crystal	space group	method	remark	result	experimental value
hexagonal perovskite rubidium magnesium hydride	-	HSE06	-	calculated direct gap Eg^dir 3.97 eV; calculated fundamental gap including spin–orbit effects 3.64 eV	-
Cu2PdCl4	I4/m	r2SCAN	-	calculated direct gap Eg^dir 0.87 eV	-
Cs₂RbAmF₆	R-3m, no. 166	HSE06	-	calculated direct gap Eg^dir 3.76 eV	-
Cs₃SrCu₂Br₉	P-3m1, no. 164	HSE06	-	calculated direct gap Eg^dir 0.64 eV	-
MoTeO₆	R-3, no. 148	HSE06	-	calculated direct gap Eg^dir 3.38 eV; calculated fundamental gap including spin–orbit effects 2.87 eV; calculated minimum vertical band gap in the presence of SOC 3.38 eV	-
C₂H₆OS	P2₁/c, no. 14	HSE06	-	calculated direct gap Eg^dir 5.68 eV; calculated fundamental gap including spin–orbit effects 5.68 eV	-
AgInSe2	Pna21	r2SCAN+rVV10	-	calculated direct gap Eg^dir 0.49 eV	AgInSe2 (chalcopyrite, I-42d): band gap 1.22 eV (13 K, optical absorption)
ZnScInO₄	Imma, no. 74	HSE06	-	calculated direct gap Eg^dir 4.15 eV; calculated fundamental gap including spin–orbit effects 4.06 eV	-
PdTiTeO6	P-31c	HSE06	-	calculated direct gap Eg^dir 3.15 eV	-
KTlSe	P2₁/m, no. 11	HSE06	-	calculated direct gap Eg^dir 2.19 eV; calculated fundamental gap including spin–orbit effects 1.90 eV; calculated minimum vertical band gap in the presence of SOC 2.09 eV	-
Rb₃LaPm₂Te₆	C2/m, no. 12	HSE06	4f levels left out	calculated direct gap Eg^dir 2.52 eV	-
Ag₂CdGeO₄	I-4, no. 82	HSE06	-	calculated direct gap Eg^dir 1.58 eV; calculated fundamental gap including spin–orbit effects 0.83 eV; calculated minimum vertical band gap in the presence of SOC 1.55 eV	-
RbLi6IrO6	R-3m	HSE06	-	calculated direct gap Eg^dir 1.71 eV	-
Cs3PdF5	P4/mbm	r2SCAN	-	calculated direct gap Eg^dir 2.79 eV	-
C₁₀H₈Br₂N₂Pb	C2/c, no. 15	HSE06	-	calculated direct gap Eg^dir 2.70 eV; calculated fundamental gap including spin–orbit effects 2.63 eV; calculated minimum vertical band gap in the presence of SOC 2.63 eV	-
ZnTiSb₂O₆	P1, no. 1	HSE06	-	calculated direct gap Eg^dir 3.88 eV; calculated fundamental gap including spin–orbit effects 3.78 eV; calculated minimum vertical band gap in the presence of SOC 3.86 eV	-